Simulation summary

Al2GaN3 [P3m1] was studied in HSE06@PBE, where its calculated smallest direct gap equals 4.482 eV. When Al2GaN3 (alloy, P63mc) is measured, the band gap is 4.87 eV (film, optical transmittance and reflectance).
Within HSE06@PBE, a free-standing 2D crystal of Sn3CdO4 (+2% in-plane uniaxial strain perpendicular to the shortest lattice vector, other dimensions fixed) is found to have a calculated smallest direct gap of 2.678 eV.